SrPtCuZn in R3m by HISS+SOC -> DOS near E<sub>F</sub> (about ±0.2 eV) 0.350 states/eV per atom, average band velocity magnitude at E<sub>F</sub> 7.118 10⁵ m/s
Ag<sub>3</sub>In<sub>2</sub> in P-3m1 by GGA-PBEsol -> lowest zone-center optical phonon frequency (negative if imaginary) 57.46 cm^-1
HfSe<sub>2</sub> in I-42d by HSE -> calculated minimum vertical band gap 2.979 eV [lab value: HfSe2 (1T, P-3m1): smallest direct gap 2.02 eV (reflectivity)]
HfP<sub>2</sub> in P4/nmm by HSE -> E<sub>form</sub> -0.99 eV per atom